DFT results

Compound	Symmetry	Case	Functional	Remark	Result	experimental value
AlCdGd3S7	P6_3	-	r2SCAN	-	shear elastic modulus 33 GPa; E 85 GPa	-
IrSnZr	P-62m	gap: HSE06	Meep, on r2SCAN	-	mask's best-focus shift between two pitches 7.5 nm; dense L/S contrast of the mask 93.5 %	-
As2CuO8Sr2	C2/m	temperature: 300	HSE06	without scattering by spins	lattice thermal conductivity along the most conductive direction at 300 K from the Boltzmann transport equation with HSE06 8.95 W m⁻¹ K⁻¹; κL,avg (300 K, isotopically pure, BTE, HSE06) 7.71 W m⁻¹ K⁻¹; lattice thermal conductivity along the a axis at 300 K from the Boltzmann transport equation with HSE06 5.67 W m⁻¹ K⁻¹; lattice contribution to the thermal conductivity along b at 300 K (Boltzmann transport, HSE06 hybrid functional) 8.45 W m⁻¹ K⁻¹; lattice thermal conductivity along the c axis at 300 K (BTE, HSE06) 8.51 W m⁻¹ K⁻¹	-
SrGeO3 (strontium metagermanate)	P-1	-	r2SCAN	-	volume per atom 15.2 A^3/atom	SrGeO3 (C2/c): volume = 15.91 Å³/atom (293 K, diffraction)
Ga2GeO5	Pnnm	-	r2SCAN	-	high-frequency dielectric constant ε∞ (r2SCAN) 3.28	-
La4O12Ti3 (0001) surface	R-3	-	r2SCAN+rVV10	-	IP 5.52 eV	-
Ti(CO3)2 (titanium(IV) carbonate)	Pa-3	(111) surface plane	r2SCAN	-	IP 7.87 eV	-
Mn(IO3)2	P21	-	r2SCAN+U, from the elastic constants	-	longitudinal elastic wave velocity of the polycrystalline aggregate 3.41 km s⁻¹; S-wave velocity VS of the polycrystalline aggregate 1.98 km s⁻¹; ΘD (elastic) 252 K	-
AuGa3Nd	I4mm	-	PBEsol	-	volume per atom 19.5 A^3/atom	-
In2OY6	Fm-3m	-	r2SCAN+rVV10	-	CIELAB chroma 7; CIELAB lightness 78; a* value 3; b* (yellowness/blueness) 6; smallest principal value of ħω_p 1.59 eV; ratio of the two largest principal plasma energies (smaller/larger) 1	-
PON	I212121	-	HSE06	-	computed minimum direct band gap 7.22 eV; density ρ 2.67 g cm⁻³; formation energy with respect to competing phases -55 meV atom⁻¹	-
ordered CdSe0.5S0.5	P3m1	-	r2SCAN+rVV10	-	magnetic moment 0.00 Bohr magnetons per atom	-